DFT results

[SevenNet-l3i5 (machine-learned potential)] NaErO2 in I41/amd: lowest optical phonon at the zone centre (negative if imaginary) = 74.34 cm⁻¹
[HSE06 hybrid DFT] Ge5Si3 in P-4m2: computed smallest direct gap = 1.032 eV
[DFT-LDA] ZnMoN2 in P63mc, +1% biaxial strain in the (10-10) plane: density of states within about 0.2 eV of the Fermi level = 0.035 states/eV per atom
[MACE-MPA-0 (machine-learned potential)] ordered Cs2.5Rb0.5Au2I in C2/m: volume = 51 Å³ per atom
[DFT (PBEsol)] Bi4O7 in P-1, (100) in-plane biaxial strain of +1.5%: volume = 16 Å³ per atom; vs experiment: unstrained Bi4O7 (P-1): volume 15.47 Å³/atom (diffraction)
[r2SCAN+D3(BJ)] Hf3S4Te2 in C2/m, -1% biaxial strain in the (100) plane: density of states within about 0.2 eV of the Fermi level = 0.118 states/eV per atom, energy relative to the unstrained cell = 1.118 meV/atom, mean in-plane stress, positive in tension = -0.595 GPa
[MGGAC] TaTi2W3C3 in P3m1: density of states within about 0.2 eV of the Fermi level = 0.367 states/eV per atom
[HSE06 hybrid DFT] CdGa2 in I41/amd: computed band gap = 0.0 eV
[DFT (PBEsol)] ordered Ta0.5Nb0.5W in F-43m, lattice parameters set to TaW2Mo values: mean distance to the nearest neighbour = 2.750 Å, mean distance from the Nb site to its 8 nearest neighbours = 2.750 Å
[DFT-LDA] Co3Zn in P4/mmm: magnetic moment = 1.1 μB per atom
[DFT (PBEsol)] ordered Sr0.75Ca0.25S in Pm-3m: electron effective mass = 0.40 electron masses
[DFT-LDA] Sn6STe5 in P-3m1: bulk modulus = 51 GPa
[r2SCAN meta-GGA] HfZr2SiO8 in P-42m: static dielectric constant = 19
[PET-OMat-S (machine-learned potential)] Hf2N2Se in P63/mmc: shear modulus (Hill average) = 75.61 GPa, Young's modulus (Hill average) = 196.4 GPa, elastic constant C11 = 270.9 GPa, elastic constant C12 = 141.2 GPa, elastic constant C13 = 96.56 GPa, elastic constant C33 = 260.6 GPa
[PET-OMAD-S (machine-learned potential)] Sc4Pt4Bi3Sb in P-43m: transverse speed of sound in a polycrystal = 2.138 km/s, elastic Debye temperature = 254.1 K
[PET-OMAD-S+D3(BJ) (machine-learned potential)] cubic cadmium telluride, (110) in-plane biaxial strain of +2%: volume = 34 Å³ per atom; vs experiment: unstrained CdTe (F-43m): volume 34.01 Å³/atom (diffraction)